Compound  Space group  System  Functional  Remark  Average volume per atom [A^3/atom]  measured
Al4 Co1 Cu1 Ni2  Pmmm  +1% uniaxial strain along [010]  DFT-PBEsol  -  12  -
Nb2 O5  Cmmm  +2% uniaxial strain along [001]  DFT-PBEsol  -  14  unstrained Nb2 O5 (C2/c): volume = 11.91 Å³/atom (diffraction)
CuAu-ordered Ga$_{0.5}$Al$_{0.5}$N  P-4m2  -  DFT-PBEsol  -  11  -
willemite-II Si$_{3}$N$_{4}$  -  +2% biaxial strain in the (001) plane  DFT-PBEsol  -  10  unstrained Si3N4 (P63/m): volume = 10.40 Å³/atom (295 K, diffraction)
Sr2TiRuO6  I4/m  -  MACE-MPA-0 (machine-learned potential)  -  12  -
Ti2SiGe  Pmmm  -0.5% biaxial strain in the (001) plane  DFT-r2SCAN  -  15  -
Heusler NbRu$_{2}$Al  -  -  PW91  -  15  volume = 14.43 Å³/atom (diffraction)
Hf1 O6 Pb2 Sn1  Fm-3m  -  revPBE  -  15  -
NbWO5  I4mm  -  MACE-MPA-0 (machine-learned potential)  -  19  -
CrVS4  Cmmm  -  PET-OMat-S (machine-learned potential)  -  18  -
ordered Cd$_{0.5}$Hg$_{0.5}$Te  P-4m2  -  DFT-PBEsol  -  34  -
Ge2SiN4  Cc  +1.5% biaxial strain in the (100) plane  PET-MAD-S 1.6 (machine-learned potential)  -  11  -
CsCl-type TiRu  -  at 2 GPa  DFT-r2SCAN  -  14  TiRu (Pm-3m) at ambient pressure: volume = 14.47 Å³/atom (diffraction)
Cl2 Cu1 Li1  R-3m  at 6 GPa  DFT-PBE  -  15  -
alpha-B$_{6}$O  -  -1.6% uniaxial strain along [1-100]  PET-MAD-S 1.6+D3(BJ) (machine-learned potential)  -  7  unstrained B6O (R-3m): volume = 7.34 Å³/atom (diffraction)
6H-SiC  P63mc  +1.5% biaxial strain in the (0001) plane  SevenNet-l3i5 (machine-learned potential)  -  11  unstrained SiC (6-layer polytype, P63mc): volume = 10.36 Å³/atom (diffraction)
B4 Ga1 N5  R3m  -1% biaxial strain in the (10-10) plane  GFN1-xTB (tight binding)  -  7  -
As1 P2 Sb1  P1  -  PBE+D3(BJ)  -  21  -
α-LiGaO$_{2}$  -  -  DFT-PBEsol  -  9  LiGaO2 (Pna21): volume = 10.75 Å³/atom (diffraction)
hexagonal Na$_{3}$Sb  P6$_{3}$/mmc  -  DFT-PBEsol  -  29  volume = 29.48 Å³/atom (diffraction)
Mg1 Te1  P6$_{3}$mc  -  WC  -  34  -
Ba1 I1 P1 Pb1  Pmm2  at 2 GPa  DFT-PBE  -  44  -
Nb1 O4 Ti1  P-42$_{1}$m  -  DFT-PBEsol  -  11  -
Co1 Lu1 Rh1  Imma  -1.5% biaxial strain in the (001) plane  DFT-PBEsol  -  15  -
Nb1 O8 Ta1 Zr2  P-4m2  at 5 GPa  DFT-PBEsol  -  10  -
Mg2CdZnO4  P4/mmm  +1% uniaxial strain along [110]  DFT-PBE  -  11  -
Al1 B6 N7  Fmm2  -  PBE+D3(BJ)  -  9  -
Cu10 Hg2 S13 Sb4  I-42m  -2% biaxial strain in the (001) plane  SevenNet-l3i5+D3(BJ) (machine-learned potential)  -  19  -
cubic K$_{2}$ReBr$_{6}$  -  -1% biaxial strain in the (111) plane  DFT-PBE  not the ground state  33  unstrained K2ReBr6 (Fm-3m): volume = 31.65 Å³/atom (diffraction)
Co2Si  P63/mmc  at 8 GPa  PET-OMAD-S (machine-learned potential)  -  10  Co2Si (Pnma) at ambient pressure: volume = 10.89 Å³/atom (diffraction)
Ni1 Si4 Ta3  Pm  -3% biaxial strain in the (001) plane  PET-OMAD-S (machine-learned potential)  -  14  -
WC-type VC  -  +1% biaxial strain in the (0001) plane  DFT (LDA)  -  9  unstrained VC (Fm-3m): volume = 9.14 Å³/atom (diffraction)